Within HSE, Se_Te (next to 4 Ba and 2 Ca) in monoclinic ordered Ba0.75Ca0.25Te [P2/c, No. 13] (6.25% Se doping) is found to have a computed widest gap in the density of states around EF of 2.308 eV and a computed ε(lowest unoccupied) − ε(highest occupied) of 2.308 eV.

Within HSE, Ta_V in scheelite-type scandium orthovanadate (substitution level 1/8) is found to have a computed widest gap in the density of states around EF of 3.966 eV and a computed ε(lowest unoccupied) − ε(highest occupied) of 3.966 eV. Experimentally, undoped ScVO4 (I41/amd) has an optical gap of 3.49 eV (77 K, lowest band of the luminescence excitation spectrum).

Within r²SCAN, Va_S (q = 0) (3-fold site) in orthorhombic Sr2SnS3Se [Ama2, No. 40] (supercell size: 28 atoms) is found to have a computed widest gap in the density of states around EF of 2.250 eV and a computed ε(lowest unoccupied) − ε(highest occupied) of 2.250 eV.

Se_Br in rhombohedral Rb3ScBr6 [R-3, No. 148] (substitution level 1/18) was studied in DFT-LDA, where its computed widest gap in the density of states around EF equals 1.536 eV and its computed ε(lowest unoccupied) − ε(highest occupied) equals 0.412 eV.